Calculated properties

Pd2GeSi [P4mm]
functional: PBEsol
second-order elastic constant C13: 117.3 GPa
second-order elastic constant C33: 314.0 GPa
second-order elastic constant C44: 72.42 GPa
Poisson's ratio (Hill): 0.361

PtTe [R-3m], Al-on-Pt substitution, 1/14 substitution
functional: vdW-DF2
DOS within ~0.4 eV of E_F: 0.494 states/eV per atom

Ti4CuGaN2 [P-6m2], (11-20) surface, 7.4 Å film
functional: r²SCAN
work function Φ: 3.1 eV

Ge11Si [R3], neutral vacancy on the Ge sublattice (site 4 of 7), Si-rich environment, 48 atoms per supercell
functional: HSE06
remark: doubtful: it includes the strain energy of another functional's geometry
E_form: 3.2 eV

nickel monosilicide [Pmmn], Zn-on-Si substitution, 1/16 substitution
functional: r²SCAN
lattice parameter c: 4.691 angstrom
average nearest-neighbor distance at the 10-coordinate dopant site: 2.516 angstrom
volumetric strain based on volume per atom: 0.532 %

Sr2ZnTeO6 [C2/m], Ag-on-Zn substitution, 1/4 substitution
functional: HISS
remark: doubtful
calculated largest gap near E_F: 2.801 eV
experiment: undoped Sr2ZnTeO6 (C2/m): band gap = 4.14 eV (powder, 298 K, diffuse reflectance)

YCuAl [P31m], In substituting for Al, 1 in 9
functional: HSE06
DOS within ~0.4 eV of E_F: 0.463 states/eV per atom

AcYTl2Se4 [P2/m], neutral Y-on-Tl antisite (site 1 of 2), 32-atom cell
functional: LDA
total spin moment per cell: 0.000 μB
maximum local spin moment: 0.000 μB

NiPd3Ge4 [Cc]
functional: r2SCAN+rVV10
remark: doubtful: it includes the strain energy of another functional's geometry
enthalpy of mixing ΔH_mix from the Pnma end members NiGe and PdGe: 25.85 meV/atom

Sc6Sn2N [Fm-3m]
functional: r²SCAN
volume per atom: 20 Å^3/atom

β1-Cu3Al [Fm-3m], Ru substituting for Cu (next to 4 Al and 4 Cu), 1 in 24
functional: r²SCAN
DOS within ~0.4 eV of E_F: 0.239 states/eV per atom

Li4CaSb2 [R-3m], (11-20) surface, 9.3 Å film
functional: PBEsol+D3(BJ)
electron affinity χ: 3.0 eV

Cs2CuAuI6 (100) [I4/mmm], thickness t = 12.1 Å
functional: PBEsol
electron affinity χ: 5.1 eV

CsK2InF4 [Cm]
functional: PET-MAD-S 1.6+D3(BJ) (machine-learned potential)
Hill-averaged shear modulus G_H: 8.12 GPa
Young's modulus (Voigt–Reuss–Hill average): 21.60 GPa
highest Gamma-point phonon wavenumber of the calculated cell: 298.4 cm^-1
enthalpy of mixing ΔH_mix from the R3m end members Cs3InF4 and K3InF4: 36.31 meV/atom
Poisson's ratio (Hill): 0.330
longitudinal wave speed c_L in a polycrystal: 2.908 km/s

Nb4Au (001) [C2/m], thickness t = 21.7 Å
functional: HSEsol
calculated electronic band gap: 0.0 eV

Rb2NiAs2 [Cmcm], neutral vacancy on the Rb sublattice (16-fold site), 30-atom host supercell, chemical potentials taken from the elemental phases
functional: PBEsol
E_form: 1.0 eV